First-principles data

BiTi2 in I4/mmm (at 6 GPa) was studied in DFT (PBEsol), where its volume equals 18.6 Å³ per atom. AgCa2Pd2 in C2/c was studied in HSE06 hybrid DFT, where its volume equals 22.2 Å³ per atom. AgAuNiSb in P3m1 was studied in r2SCAN-L, where its volume equals 18.8 Å³ per atom. Within rev-vdW-DF2, PdAu2F5 in C2/m (+2% uniaxial strain along [100]) is found to have a volume of 16.2 Å³ per atom. Within PET-OMat-S+D3(BJ) (machine-learned potential), C4H3BrN2 in P21/c (at 6 GPa) (remark: doubtful: the cell isn't fully relaxed) is found to have a volume of 9.6 Å³ per atom. In the lab, C4H3BrN2 (P21/c) at ambient pressure shows a volume of 12.61 Å³/atom (193 K, diffraction). Within r2SCAN meta-GGA, B2 RhFe in Pm-3m is found to have a volume of 13.4 Å³ per atom. Experiment gives it a volume of 13.41 Å³/atom (diffraction). Within r2SCAN meta-GGA, HfLu2O6Sr in R-3 (under biaxial strain of -1% in the (0001) plane) is found to have a volume of 14.7 Å³ per atom. Within DFT (PBEsol), ordered CdS0.5Te0.5 in R3m is found to have a volume of 29.3 Å³ per atom. Within vdW-DF-C09, FePbRuZr in F-43m is found to have a volume of 16.4 Å³ per atom. P in Immm (at 4 GPa) was studied in HSE06+D3(BJ), where its volume equals 13.2 Å³ per atom. Measurements on P (Cmce) at ambient pressure find a volume of 19.03 Å³/atom (293 K, diffraction). Within DFT-LDA, Bi4Se7Si in P-3m1 is found to have a volume of 25.7 Å³ per atom. GaMg3Rh4 in P4/mmm was studied in r2SCAN meta-GGA, where its volume equals 14.4 Å³ per atom. MoSSe3W in Pm was studied in r2SCAN+D3(BJ), where its volume equals 19.9 Å³ per atom. LaCuPb in P63mc (+0.75% biaxial strain in the (10-10) plane) was studied in HSE06 hybrid DFT, where its volume equals 25.8 Å³ per atom. HNaO in P4/nmm was studied in HSE06+D3, where its volume equals 10.5 Å³ per atom. In experiments on HNaO (P21/m), the volume is 10.98 Å³/atom (diffraction). Within DFT (PBEsol), Ca2Ti2SnO8 in C2/m (-3% uniaxial strain along [001]) is found to have a volume of 12.7 Å³ per atom. Within DFT (PBEsol), Sc2Mn3Fe in P63/mmc is found to have a volume of 13.3 Å³ per atom. Pd2Si in Fm-3m was studied in DFT (PBEsol), where its volume equals 15.1 Å³ per atom. When Pd2Si (P-62m) is measured, the volume is 13.94 Å³/atom (diffraction). ClCuLaO7V2 in P4/mmm was studied in SevenNet-l3i5 (machine-learned potential), where its volume equals 13.4 Å³ per atom. Within vdW-DF-C09, Ba2O6PbTi in Fm-3m is found to have a volume of 14.2 Å³ per atom. Within r2SCAN meta-GGA, Cd2La5Sn in I4/mcm is found to have a volume of 32.4 Å³ per atom. Al2P2Sr in P63/mmc was studied in r2SCANh, where its volume equals 22.7 Å³ per atom. Within GFN1-xTB (tight binding), open-framework Si (Si24) in Cmcm is found to have a volume of 23.7 Å³ per atom. Experiment gives Si (Fd-3m) a volume of 20.02 Å³/atom (300 K, diffraction). CdS4Sn3 in P-43m was studied in PET-OMat-S (machine-learned potential), where its volume equals 32.7 Å³ per atom.